Computed values

| Crystal | Space group | Case | Functional | Remark | Result | experiment |
|---|---|---|---|---|---|---|
| Pd2MnGa | Fm-3m | on the lattice of Co2MnGa | rVV10 | - | DOS within ~0.2 eV of E_F 0.511 states/eV per atom; ⟨v_F⟩ 5.140 10⁵ m/s; spin polarisation near the Fermi level -29.26 %; maximum site-projected spin moment 3.351 μ_B | - |
| Mo2CrTiN4 | P-3m1 | - | DFT-HSE06 | - | mean atomic volume 9.3 Å³/atom | - |
| W3Se2Te4 | P3m1 | under uniaxial strain of +1.6% in the [1-100] direction, other dimensions fixed | DFT (LDA) | doubtful: the gap is so narrow that the bands may be inverted | CBM effective mass 0.45 mₑ | - |
| InGaMgO4 | R3m | ε_biax = -0.8% in the (0001) plane | DFT-r2SCAN | - | CBM effective mass 0.27 mₑ | - |
| RhCu2Al4 | Cmmm | - | DFT-r2SCAN | - | density ρ 5.625 g/cm^3; average nearest-neighbour interatomic distance 2.526 Å; a-axis length 6.086 Å; b-axis length 8.075 Å; cell parameter along the c axis 4.060 Å; ⟨d⟩ from the Rh site to its 12 NNs 2.650 Å | - |
| SiO2 | P6322 | -2.4% uniaxial deformation along [0001] | DFT-PBEsol | - | mean atomic volume 15.9 Å³/atom | unstrained SiO2 (P3121): volume 12.62 Å³/atom (diffraction) |
| Cd4MgIn3 | R-3m | - | DFT-PBEsol | - | mean atomic volume 23.2 Å³/atom | - |
| MnFe2Co | I4/mmm | - | DFT-HSE06 | doubtful: it relaxed to a cell whose proportions differ from the given one's by over 8% | computed band gap E_g 0.00 eV | - |
| Hg5Cu3 | P4/mmm | - | HSEsol | doubtful: it relaxed to a cell whose proportions differ from the given one's by over 8% | mean atomic volume 17.2 Å³/atom | - |
| Zr4HgC2Bi | P-6m2 | - | DFT-HSE06 | - | computed band gap E_g 0.00 eV | - |
| Zr5Al2Ge3 | R-3m | - | MS1 | doubtful: it includes the strain energy of another functional's geometry | formation energy -0.50 eV per atom | - |
| C3H2F6O4S2 | P21 | under 1 GPa | r2SCAN+D3(BJ) | - | CBM effective mass 3.32 mₑ | - |